DFT results

Within GGA-PBEsol, Al2O3 [Pnma] is found to have a volume of 10.9 Å³/atom. Experimentally, Al2O3 (R-3c) has a volume of 8.50 Å³/atom (diffraction). C₇H₁₃Cl₂N [#19] (external pressure of 1 GPa) was studied in HSE06+D3(BJ) (remark: doubtful: the cell isn't fully relaxed), where its volume equals 8.6 Å³/atom. Experiment gives C7H13Cl2N (P212121) at ambient pressure a volume of 9.96 Å³/atom (293 K, diffraction). ScMn3Au12 [P4/mmm] was studied in GGA-PBEsol (remark: not the ground state), where its volume equals 16.8 Å³/atom. Within MACE-MPA-0 (machine-learned potential), SnNb₇ [#139] is found to have a volume of 18.5 Å³/atom. Within GGA-PBEsol, Ni₄Co₄N [#139] ([001] axis strained uniaxially by +3.6%) is found to have a volume of 10.1 Å³/atom. NbTaO₅ [#6] (ε_biax = +0.8% in the (001) plane) was studied in PET-OMat-S (machine-learned potential), where its volume equals 14.4 Å³/atom. Within GGA-PBEsol, Ti₂LaKO₆ [#225] is found to have a volume of 11.7 Å³/atom. Within GGA-PBEsol, FePt3 [I4/mmm] (+1.5% biaxial strain in the (001) plane) is found to have a volume of 14.5 Å³/atom. Measurements on unstrained FePt3 (Pm-3m) find a volume of 14.42 Å³/atom (diffraction). ferroelectric thiourea (CH₄N₂S) was studied in r²SCAN+D3(BJ), where its volume equals 10.6 Å³/atom. Ru₄Mn₂SiGe [#123] was studied in HSE, where its volume equals 13.0 Å³/atom. Within TM, Sn₅S₂SeTe₂ [#166] is found to have a volume of 27.0 Å³/atom. Within rVV10, Ga2As2Se3Te3 [P2/m] is found to have a volume of 26.3 Å³/atom. ordered CdS₀.₇₅Te₀.₂₅ [#12] was studied in r²SCAN, where its volume equals 22.4 Å³/atom. Within r²SCAN, Al₇PSb₆ [#119] ([100] axis strained uniaxially by +1.5%) is found to have a volume of 28.3 Å³/atom. Within r²SCAN+SOC, In₂Rh₄HfSi [#123] (ε_biax = -1% in the (001) plane) is found to have a volume of 15.5 Å³/atom. C₂₀H₈S₂ [#14] (external pressure of 2 GPa) was studied in r²SCAN+D3(BJ), where its volume equals 9.5 Å³/atom. As measured, C20H8S2 (P21/c) at ambient pressure has a volume of 10.75 Å³/atom (173 K, diffraction). Within PET-OMat-S (machine-learned potential), Ni₂CaO₃ [#71] is found to have a volume of 10.9 Å³/atom. 21H-SiC (ε_biax = +1% in the (0001) plane) was studied in r²SCAN, where its volume equals 10.5 Å³/atom. In the lab, unstrained SiC (R3m) shows a volume of 10.34 Å³/atom (diffraction). IrMo₄ [#87] was studied in r²SCAN, where its volume equals 15.4 Å³/atom. Ru₄Ir₂MoW [#38] was studied in r²SCAN, where its volume equals 14.1 Å³/atom. Within MS-PBEl, Al₂Ag₂S₃Te [#5] ([001] axis strained uniaxially by -0.8%) is found to have a volume of 23.7 Å³/atom. Cd3MgS2Te2 [R3m] was studied in GGA-PBEsol, where its volume equals 28.8 Å³/atom. RuGe [#194] (optimized from the NiAs prototype) was studied in r²SCAN, where its volume equals 15.4 Å³/atom. Within rigid-ion Morse (force field), Sc2MnTiO6 [R3] is found to have a volume of 11.5 Å³/atom.